Calculated properties

At the HSE06 hybrid DFT level, Ba5S2Se4Sr in C2/m (remark: without LO-TO splitting) shows a maximum zone-center phonon frequency (no LO-TO splitting) of 212 cm-1. At the PET-MAD-S 1.6 (machine-learned potential) level, BiCsF6K2 in R3 (remark: without LO-TO splitting) shows a maximum zone-center phonon frequency (no LO-TO splitting) of 415 cm-1. According to r2SCAN meta-GGA, CoPtSi in F-43m has a bulk modulus B0 of 221 GPa. At the DFT (PBEsol) level, CsNaPH in P3m1 shows an elastic stiffness constant C33 of 19.87 GPa, an elastic stiffness constant C44 of 8.61 GPa, a Poisson's ratio (Voigt–Reuss–Hill average) of 0.254, a vL (polycrystal) of 3.140 km/s, a transverse wave speed cT in a polycrystalline solid of 1.804 km/s and an elastic Debye temperature θD of 200.8 K. According to PBEsol+DMFT, Ir5V in Cmmm has a calculated VBM–CBM gap of 0.0 eV. According to DFT (PBEsol), AsCaClMg3Se2 in Immm has a volume of 22 Å^3/atom. According to r2SCAN meta-GGA, K3P (tripotassium phosphide) in P63/mmc (remark: without LO-TO splitting) has a maximum zone-center phonon frequency (no LO-TO splitting) of 176 cm-1. At the HSE06 hybrid DFT level, HfSiZn2 in P4/mmm shows an elastic Debye temperature θD of 372.5 K. At the HISS level, CuGaSe3Zn in Cm shows a volume of 22 Å^3/atom. At the r2SCAN meta-GGA level, FeHfNiSi2 in I-4m2 (-1.6% uniaxial deformation along [001]) shows a lowest ω_opt(Γ) (< 0 if imaginary) of 137.1 cm-1. At the PET-OMat-S (machine-learned potential) level, As2Bi2CdGe2Mg in C2 shows a formation energy from the elements of 0.0 eV/atom. At the MACE-MPA-0 (machine-learned potential) level, Br2ClCs3 in P-3m1 shows an elastic stiffness constant C44 of 7.03 GPa, a Poisson's ratio (Voigt–Reuss–Hill average) of 0.312, a vL (polycrystal) of 2.261 km/s, a transverse wave speed cT in a polycrystalline solid of 1.183 km/s and an elastic Debye temperature θD of 108.8 K. According to r2SCAN meta-GGA, IO6RhSr in P312 has a volume of 14 Å^3/atom. According to HSE06 hybrid DFT, Al3As2GaPSb in Pm (+0.5% isotropic strain within the (001) plane) has a calculated lowest direct bandgap of 0.946 eV, a total energy per atom referenced to zero strain of 0.586 meV/atom and a mean biaxial stress (tension positive) of 0.783 GPa. According to DFT (PBEsol), KNaMg2Si4O10F2 in C2/m (-4.5% uniaxial strain along [100], other dimensions held) has a total energy per atom referenced to zero strain of 17.30 meV/atom and a longitudinal stress in uniaxial tension (+) or compression (−) of -9.701 GPa. At the PBEsol+DMFT level, CsS2V in C2/c (-1% uniaxial deformation along [010]) shows a long-time d-shell moment in the paramagnet (maximum over sites) of 0.786 Bohr magnetons, a max. instantaneous d moment of 1.845 Bohr magnetons and a QP mass enhancement of 2.005. According to r2SCAN meta-GGA, ReO3 (rhenium(VI) oxide) in P6322 has a volume of 11 Å^3/atom. As measured, ReO3 (Pm-3m) has a volume of 13.02 Å³/atom (diffraction). According to r2SCAN meta-GGA, F6HgRbSc in P312 (uniaxial ε_[11-20] = +2.4%, ε⊥ = 0) has a total energy per atom referenced to zero strain of 2.065 meV/atom and a longitudinal stress in uniaxial tension (+) or compression (−) of 1.433 GPa. According to r2SCAN meta-GGA, F6HgMgNa2 in R3 (-0.5% uniaxial deformation along [1-100]) has a volume of 13 Å^3/atom. At the r2SCAN meta-GGA level, SnTi2 in P63/mmc (-1.5% isotropic strain within the (0001) plane) shows a strain perpendicular to the (0001) plane of 0.544 %. According to DFT (PBEsol), AlCaNiSi2 in I-4m2 has an elastic stiffness constant C33 of 225.2 GPa, an elastic stiffness constant C44 of 72.21 GPa, a Poisson's ratio (Voigt–Reuss–Hill average) of 0.237, a vL (polycrystal) of 7.094 km/s, a transverse wave speed cT in a polycrystalline solid of 4.165 km/s and an elastic Debye temperature θD of 544.1 K. According to AM05, ordered ScAl0.5In0.5 in Fm-3m (lattice fixed to that of Sc2ZnIn) has a mean density of states in a window of roughly ±0.2 eV centred on EF of 0.489 states/eV per atom and an average Fermi velocity of 2.777 10⁵ m/s. According to rVV10, S2Ta3 in I4/mmm has a formation energy from the elements of -0.7 eV/atom. According to optB86b-vdW, CdSSeZn in Pmm2 has a calculated lowest direct bandgap of 0.854 eV. When Cd0.5Zn0.5S0.5Se0.5 (wurtzite, P63mc) is measured, the band gap is 2.43 eV (film, 300 K, optical transmission). According to optPBE-vdW, RuSc2Sn in P4/mmm has a mean density of states in a window of roughly ±0.2 eV centred on EF of 0.384 states/eV per atom and an average Fermi velocity of 4.688 10⁵ m/s. According to DFT (PBEsol), Ba4S7SeSn2 in P1 (remark: doubtful: the cells may differ in a second way, such as a distortion that only some of them made, so their differences needn't come from the stated change) has a low-frequency dielectric constant of 13. According to GFN1-xTB (tight binding), Sn4Ge7Pb in P3m1 has a lowest ω_opt(Γ) (< 0 if imaginary) of 20.78 cm-1. At the DFT-LDA level, NiO6SeSr in P312 (P = 6 GPa) (remark: doubtful) shows a low-frequency dielectric constant of 10. According to r2SCAN meta-GGA, C2Ta2Zr in Immm (remark: without LO-TO splitting) has a maximum zone-center phonon frequency (no LO-TO splitting) of 646 cm-1. According to r2SCAN meta-GGA, TiGe2 in P6222 (remark: without LO-TO splitting) has a maximum zone-center phonon frequency (no LO-TO splitting) of 276 cm-1. According to DFT (PBEsol), B2 RuAl in Pm-3m (-3% uniaxial strain along [111]) has a calculated VBM–CBM gap of 0.0 eV. Experimentally, unstrained RuAl (Pm-3m) has a band gap of 0 eV (metallic, no gap). At the PET-OMAD-S (machine-learned potential) level, IrB2 (iridium diboride) in Pmmn shows a volume of 9 Å^3/atom.